TaGe (space group Fdd2, orthorhombic) was studied in DFT-HSE06, where its calculated band gap equals 0.00 eV.

RbAu₂AsSe₄ (space group I222, orthorhombic) (at 1.5 GPa) was studied in TASK, where its calculated band gap equals 1.25 eV.

Within RS-DDH+SOC, Mg3HgTe4 (space group P-43m) is found to have a calculated band gap of 1.88 eV.

zinc-blende BeSe (space group F-43m) was studied in MVS, where its calculated band gap equals 3.47 eV. In the lab, it shows a band gap of 4.3 eV (adamantine, 300 K).

GeZr₂S₃Se₃ (space group P3m1, trigonal) (-1.5% isotropic strain within the (10-10) plane) was studied in r2SCAN+rVV10 (remark: doubtful: the gap is so narrow that the bands may be crossed or inverted), where its calculated band gap equals 0.06 eV.

Within DFT (LDA), Li4MgN2 (space group R-3m) is found to have a calculated band gap of 0.32 eV.

Within DFT (LDA), Hf₃RuN₄ (space group Cmmm, orthorhombic) (remark: doubtful: it relaxed to a cell whose proportions differ from the given one's by over 8%) is found to have a calculated band gap of 0.00 eV.

Within mBEEF, Hf₃TaN₄ (space group P4/mmm, tetragonal) (using the Hf₃ZrN₄ cell parameters) is found to have a calculated band gap of 0.00 eV.

MgZn2O3 (space group I4/mmm) was studied in DD-RSH-CAM, where its calculated band gap equals 4.75 eV. When MgZn2O3 (alloy, P63mc) is measured, the band gap is 3.99 eV (film, optical transmission).

Within DFT-HSE06, Hf3SeS2 (space group Cmcm) is found to have a calculated band gap of 0.00 eV.

Sn₃S₄Se₂ (space group C2/m, monoclinic) (uniaxially strained by -4.5% along [010], zero transverse strain) was studied in HSE06+D3(BJ), where its calculated band gap equals 1.10 eV.

Sr₄SbCl₅ (space group Immm, orthorhombic) (using the Ba₄SbCl₅ cell parameters) was studied in BLYP, where its calculated band gap equals 1.76 eV.

Sr₂RuCuSi₂ (space group P-4m2, tetragonal) was studied in DFT-PBEsol, where its calculated band gap equals 0.00 eV.

Within DFT-PBEsol, CdPb₄S₂Se₃ (space group Imm2, orthorhombic) (using the CdHg₄S₂Se₃ cell parameters) is found to have a calculated band gap of 0.00 eV.

Within DFT-HSE06, SrMgO₂ (space group I4₁/amd, tetragonal) is found to have a calculated band gap of 4.91 eV.

Within DFT-HSE06, SrSe₃ (space group P-42₁m, tetragonal) (using the SrS₃ cell parameters) is found to have a calculated band gap of 1.77 eV.

Within DFT-HSE06, AuCuF6 (space group R-3) (+4.5% shear strain between [0001] and [11-20]) (remark: doubtful) is found to have a calculated band gap of 0.49 eV.

BaHfAs₂ (space group P6₃/mmc, hexagonal) was studied in DFT-HSE06, where its calculated band gap equals 0.00 eV.

AuIn3As2Te2 (space group P-4m2) was studied in HSE12, where its calculated band gap equals 0.19 eV.

Within DFT-HSE06, MgZnSe2 (space group Pmn21) (on the lattice of MgCdSe2) is found to have a calculated band gap of 1.98 eV.

Within GW (G0W0 from HSE06), spinel CdAl₂O₄ ([110], [001] shear strain component = +1.5%) is found to have a calculated band gap of 5.28 eV.

Hf₂CS (space group R-3m, rhombohedral) (using the Hf₂CSe cell parameters) was studied in DFT-HSE06, where its calculated band gap equals 0.00 eV.

Ga4P3N (space group R3m) was studied in DFT-PBEsol, where its calculated band gap equals 0.00 eV.

Within DFT-PBEsol, HfNiCuAl (space group Imm2, orthorhombic) is found to have a calculated band gap of 0.00 eV.

Within HSE12, Hf2Ti2In (space group Immm) is found to have a calculated band gap of 0.00 eV.

Within B3LYP, BaSr2CaO4 (space group Cmmm) (-1.6% biaxial strain in the (001) plane) is found to have a calculated band gap of 4.61 eV.

ScAl₃N₄ (space group R3m, rhombohedral) was studied in DFT-HSE06, where its calculated band gap equals 4.19 eV.

Within DFT-HSE06, CaPbGa₂O₅ (space group Cm, monoclinic) is found to have a calculated band gap of 2.57 eV.

Lu₂HfN₃ (space group P-3m1, trigonal) was studied in SOGGA11, where its calculated band gap equals 0.00 eV.

Within B1WC, SrY2Se4 (space group Fd-3m) is found to have a calculated band gap of 3.17 eV.

Within GW (G0W0 from HSE06), AuAlS2 (space group Pccm) is found to have a calculated band gap of 2.33 eV.

PdSiS₃ (space group C2/m, monoclinic) (-1.5% [010] uniaxial strain) was studied in DFT-HSE06, where its calculated band gap equals 2.29 eV.